First-principles data

Sr2P2S6 (space group No. 14); G0W0 from r²SCAN; minimum direct band gap E_g (G0W0 on r2SCAN) 5.10 eV; r2SCAN-based G0W0 direct–fundamental gap difference 0.00 eV
AgZn3GaS5 (space group No. 20), start: r²SCAN; G0W0 from r²SCAN; minimum direct band gap E_g (G0W0 on r2SCAN) 2.96 eV; r2SCAN-based G0W0 direct–fundamental gap difference 0.00 eV
Ba8Sb4O17 (space group No. 8); G0W0 from r²SCAN; minimum direct band gap E_g (G0W0 on r2SCAN) 3.94 eV; r2SCAN-based G0W0 direct–fundamental gap difference 0.20 eV
Rb2Ge2Se5 (space group No. 15), start: r²SCAN; G0W0 from r²SCAN; minimum direct band gap E_g (G0W0 on r2SCAN) 3.26 eV; r2SCAN-based G0W0 direct–fundamental gap difference 0.01 eV
FeSi-type RuSi (space group P213), start: r²SCAN; G0W0 from r²SCAN; minimum direct band gap E_g (G0W0 on r2SCAN) 0.55 eV; r2SCAN-based G0W0 direct–fundamental gap difference 0.11 eV; vs observed: band gap = 0.31 eV (activated resistivity)
NaBiHf2O6 (space group No. 31); G0W0 from r²SCAN; minimum direct band gap E_g (G0W0 on r2SCAN) 5.13 eV; r2SCAN-based G0W0 direct–fundamental gap difference 0.23 eV
Cs2CuTaSe4 (space group No. 70), start: r²SCAN; G0W0 from r²SCAN; minimum direct band gap E_g (G0W0 on r2SCAN) 3.49 eV; r2SCAN-based G0W0 direct–fundamental gap difference 0.29 eV
magnesium nitride (space group No. 206); G0W0 from r²SCAN; minimum direct band gap E_g (G0W0 on r2SCAN) 3.29 eV; r2SCAN-based G0W0 direct–fundamental gap difference 0.00 eV; vs observed: band gap = 2.8 eV
Ba6ZrO8 (space group No. 225); G0W0 from r²SCAN; minimum direct band gap E_g (G0W0 on r2SCAN) 4.41 eV; r2SCAN-based G0W0 direct–fundamental gap difference 0.00 eV